Calculated properties

Compound, Symmetry, System, experiment, Theory, Remark, Result
ordered PbZr0.5Ti0.5O3, #8, -, -, HISS, without LO-TO splitting, maximum zone-center phonon frequency (no LO-TO splitting) 748 cm^-1
Mo3V2, #166, -, -, HSE, -, D(E) averaged from about 0.2 eV below to about 0.2 eV above EF 0.483 states/eV per atom
BaTa2Se6, P-31m, -, -, TPSS, -, electron effective mass m* 0.66 mₑ
chalcopyrite AgInSe2, I-42d, "-4.5% uniaxial strain along [110], other dimensions held", -, GAM, -, lowest optical phonon frequency at Γ (imaginary shown as negative) 26.60 cm^-1
GaNiPdTi, #216, -, -, GGA-PBEsol, -, formation enthalpy -0.6 eV per atom
WC-type NbN, -, -1% (10-10) biaxial strain, -, r²SCAN, -, D(E) averaged from about 0.2 eV below to about 0.2 eV above EF 0.091 states/eV per atom; strain energy 5.108 meV per atom; mean in-plane stress σ∥ (positive = tensile) -7.661 GPa
Al3In4Sb3As4, #160, -, -, r²SCAN, -, K0 56 GPa
ZrLa2CaO6, #146, -, -, GGA-PBEsol, -, K0 112 GPa
Ni2NbSi3, #115, -, -, HSE, -, cell volume per atom 14 Å3/atom
PdRb2H2, #139, -, -, RPA@r2SCAN, -, formation enthalpy -0.3 eV per atom
AlN, #225, -, AlN (P63mc): volume 10.43 Å³/atom (diffraction), r2SCAN+rVV10, -, cell volume per atom 8 Å3/atom
BAl3N3Sb, #156, -, -, RPA@r2SCAN, -, formation enthalpy -0.7 eV per atom
VGeAs, #107, -, -, r²SCAN, without LO-TO splitting, maximum zone-center phonon frequency (no LO-TO splitting) 246 cm^-1
Bi2CaO6, #162, -0.5% (0001) biaxial strain, -, DSH, -, computed minimum direct energy gap 4.390 eV
AgZr2Sc2, #139, -, -, GGA-PBEsol, -, "elastic constant C33 110.2 GPa; elastic constant C44 51.58 GPa; Drude ħω_p (rms average over x, y and z) 3.744 eV; ab-plane unscreened plasma frequency 4.008 eV; ħω_p,c 3.150 eV; ⟨ρλ⟩ (orientational average) 11.20 10⁻¹⁶ Ω m²"
GaV3O8, #8, -3.6% axial strain in the [010] direction, -, HSE, -, cell volume per atom 12 Å3/atom
Pd2CaP2, #123, -, -, r2SCAN-L, -, formation enthalpy -0.8 eV per atom
ordered Si0.5Ge0.375Sn0.125, #156, -, -, MACE-MPA-0 (machine-learned potential), -, lowest optical phonon frequency at Γ (imaginary shown as negative) 56.79 cm^-1
AlAgSe2, #166, -, "AlAgSe2 (chalcopyrite, I-42d): density 5.07 g/cm³ (X-ray)", HSE, -, ρ 5.216 g/cm3; average nearest-neighbor distance 2.498 angstrom; lattice parameter a 3.748 angstrom; cell parameter along the c axis 22.99 angstrom; mean distance between the selenium site and the 4 closest atoms 2.533 angstrom
Zr2CN4, #164, -, -, r²SCAN, -, Debye temperature ΘD from the average sound velocity 378.1 K
AuNiCa, #74, -, -, GGA-PBEsol, without LO-TO splitting, maximum zone-center phonon frequency (no LO-TO splitting) 231 cm^-1
ordered Mg0.8Zn0.2O, #71, -1% (010) biaxial strain, -, GGA-PBEsol, -, lowest optical phonon frequency at Γ (imaginary shown as negative) 146.6 cm^-1; average lattice thermal conductivity at 300 K 20.12 W/(m·K); average lattice thermal conductivity of the isotopically pure crystal at 300 K 20.95 W/(m·K)
SrPt3Si2, P6/mmm, -, -, GGA-PBEsol, -, computed bandgap 0.0 eV
CoInCu2Se4, #121, -, -, r2SCAN+rVV10, -, formation enthalpy -0.4 eV per atom
AlCdAsS, #160, -, -, DFT-LDA, -, hole eff. mass (directional harmonic avg.) 0.242 mₑ; Hill shear modulus 29.78 GPa; Hill-averaged Young's modulus 78.55 GPa; elastic constant C11 117.3 GPa; elastic constant C12 50.51 GPa
AgNi2W, #123, -, -, r2SCAN+rVV10, -, product of resistivity and electron mean free path in the ab plane 8.241 10⁻¹⁶ Ω m²; ρλ along the c-axis 10.50 10⁻¹⁶ Ω m²
Ga3Al2P3As2, Imm2, -, -, GGA-PBEsol, -, formation enthalpy -0.4 eV per atom
zircon-type YAsO4, #141, -, -, GGA-PBEsol, -, formation enthalpy -2.5 eV per atom
WNb2B6, #166, -, -, PET-OMAD-S (machine-learned potential), -, formation enthalpy -0.6 eV per atom
Pt5W, #189, -, -, OFR2, -, cell volume per atom 15 Å3/atom
NbYO4, #13, -, NbYO4 (C2/c): optical gap 4.3 eV (luminescence excitation spectrum), HSE, -, computed bandgap 5.1 eV
ZrCu2Te3, #12, at 6 GPa, -, r²SCAN, without LO-TO splitting, maximum zone-center phonon frequency (no LO-TO splitting) 255 cm^-1